Calculations on C6H4BrNO [P21/c, no. 14] with rVV10 yield a volume per atom of 12 Å3/atom. As measured, C6H4BrNO (P21/c) has a volume of 12.52 Å³/atom (290 K, diffraction).
Calculations on SnGe4Se3Te2 [I4mm, no. 107] with PBEsol yield a volume per atom of 25 Å3/atom.
Calculations on tetragonal tungstic oxide [P4/ncc, no. 130] ([001] axis strained uniaxially by -0.75%) with PET-OMAD-S (machine-learned potential) yield a volume per atom of 14 Å3/atom. In experiments on unstrained WO3 (P4/ncc), the volume is 13.74 Å³/atom (diffraction).
Calculations on cubic K2SnCl6 [Fm-3m] (+2% biaxial strain in the (001) plane) with PET-OMat-S (machine-learned potential) yield a volume per atom of 31 Å3/atom. As measured, unstrained K2SnCl6 (Fm-3m) has a volume of 27.45 Å³/atom (diffraction).
With PBEsol, we obtain for α-NbPt3 (biaxial ε∥ = +1%, (100) plane) a volume per atom of 16 Å3/atom. Measurements on unstrained NbPt3 (P21/m) find a volume of 15.35 Å³/atom (diffraction).
Calculations on Sc4PAsBi2 [P2/m, no. 10] with PBEsol yield a volume per atom of 22 Å3/atom.
With PET-OMAD-S (machine-learned potential), we obtain for InB3N4 [R3m] a volume per atom of 8 Å3/atom.
With PBEsol, we obtain for La4PdPt3Si4 [C2] a volume per atom of 22 Å3/atom.